Simulation summary

When the (041) surface of Y3NiRh2 (Cmcm) (no spin) is calculated with r2SCAN, the surface energy is 1.18 J/m2.
When HfBeSi (I41md) is calculated with r2SCAN+rVV10, the spin polarisation of the current, negative for the minority spin is 0.00 %, the root-mean-square Fermi velocity is 6.41 10⁵ m/s, the lowest plasma frequency of any direction is 2.18 eV, the resistivity times mean free path is 69.3 10⁻¹⁶ Ω m², the resistivity times mean free path, along the best axis is 68.4 10⁻¹⁶ Ω m² and the resistivity times mean free path, along the worst axis is 69.8 10⁻¹⁶ Ω m².
When Ti$_{3}$CN$_{2}$ (C2/m) is calculated with r2SCAN, the phonon-limited resistivity at 300 K along the best direction in r2SCAN is 14.29 μΩ cm.
When Ti$_{3}$SnO$_{8}$ (Immm) is calculated with HSE06, the theoretical band gap is 3.44 eV.
When Zr$_{2}$O$_{3}$ (Pmc2$_{1}$) is calculated with PBEsol, the net magnetic moment is 0.00 μB/atom.
We ran r2SCAN on a (01$\bar{1}$2)-oriented Cs$_{6}$PtBi$_{2}$ surface (R$\bar{3}$m) (remark: perhaps lowered by a distortion) and found that its surface energy is 0.14 J/m2.
When Ba2TiTaO6 (Fm-3m) is calculated with r2SCAN, the theoretical band gap is 0.00 eV.
We ran r2SCAN on ThTc2SiC (Cmcm) and found that its density is 9.63 g/cm³, its energy above competing phases is -28 meV/atom, its cohesive energy is 6.74 eV/atom and its states at Fermi level is 0.80 per eV per atom.
We ran r2SCAN on YIrH$_{6}$ (P3$_{2}$21) and found that its shear modulus is 38 GPa and its Young's modulus is 95 GPa.
When Li2FeCoAs2 (P-4m2) is calculated with r2SCAN, the largest atomic moment is 2.88 μB, the magnetisation is 0.00 T, the size of the spin polarisation at Fermi level is 0.00 % and the lead of parallel spins over the best other order is -52 meV per magnetic atom.
We ran r2SCAN+U on scheelite-type BaWO4 (I41/a) (temperature: 300) and found that its lattice thermal conductivity in its best direction at 300 K by the Boltzmann equation in r2SCAN+U is 2.68 W/(m K), its mean lattice thermal conductivity with one isotope of each element at 300 K by the Boltzmann equation in r2SCAN+U is 2.57 W/(m K), its share of the heat-carrying phonons' scattering that is by four-phonon collisions at 300 K by the Boltzmann equation in r2SCAN+U is 8.9 %, its free path beyond which half of the heat is carried at 300 K by the Boltzmann equation in r2SCAN+U is 20.3 nm, its lattice thermal conductivity along a at 300 K by the Boltzmann equation in r2SCAN+U is 2.68 W/(m K) and its lattice thermal conductivity along b at 300 K by the Boltzmann equation in r2SCAN+U is 2.68 W/(m K). Experiment gives it a thermal conductivity of 2.324 W/(m K) (single crystal, in the basal plane, 323.15 K, laser flash diffusivity with measured specific heat and density).
We ran Boltzmann equation in r2SCAN on LiVS2 (C2/m) (remark: without scattering by spins) and found that its ratio of the lattice thermal conductivity in r2SCAN at 300 K in the best direction to that in the worst is 4.1, its lattice thermal conductivity in r2SCAN at 300 K in the worst direction is 1.88 W/(m K) and its mean lattice thermal conductivity at 300 K by the Boltzmann equation in r2SCAN is 4.86 W/(m K).
When NiB4O7 (Ama2) is calculated with r2SCAN+U, the density is 3.89 g/cm³ and the energy above competing phases is 12 meV/atom.
We ran r2SCAN+U on PrMoO$_{3}$ (Pnma) (remark: 4f moments left out) and found that its net magnetic moment is 0.00 μB/atom.
We ran r2SCAN, without spin-orbit coupling, over all directions on SrLu$_{2}$H$_{4}$O$_{2}$ (I4/mmm) and found that its mean electron effective mass is 0.87 m_e.
When HgGe$_{2}$Si$_{2}$O$_{7}$ (P$\bar{1}$) (gap: HSE06, wavelength: 589, thickness: 500) is calculated with r2SCAN with independent particles and HSE06's gap, the spread of the onset of absorption between polarisations is 0.74 eV, the absorption coefficient at 589 nm is 0.00 per μm, the limiting solar efficiency of a film 500 nm thick is 0.0 %, the electronic permittivity by independent particles is 3.06 and the Abbe number is 22.1.
We ran r2SCAN+rVV10 on Mg$_{13}$ZnSe$_{14}$ (P3m1) and found that its theoretical band gap is 0.69 eV.
We ran r2SCAN+rVV10 on HgZn2SbI3 (Pmm2) and found that its bulk modulus is 20 GPa.
We ran r2SCAN on TbB$_{3}$O$_{6}$ (Ibam) and found that its volume is 9.8 Å³/atom. Measurements on TbB3O6 (C2/c) find a volume of 9.72 Å³/atom (293 K, diffraction).
When a (116)-oriented Fe$_{2}$Ni surface (I4/mmm) is calculated with r2SCAN, the surface energy is 2.36 J/m2.
When Na2CrO2 (P-3m1) is calculated with r2SCAN, the density is 3.22 g/cm³, the energy above competing phases is 82 meV/atom, the cohesive energy is 4.01 eV/atom and the states at Fermi level is 0.07 per eV per atom.
We ran r2SCAN on Zr$_{3}$Zn$_{2}$AlN (Fd$\bar{3}$m) and found that its bulk modulus is 141 GPa.
We ran r2SCAN on PtPSCl (Pc) and found that its bulk modulus is 30 GPa.
When CaAl$_{3}$C$_{3}$ (P6$_{3}$/mmc) is calculated with r2SCAN, the formation energy is -0.15 eV/atom.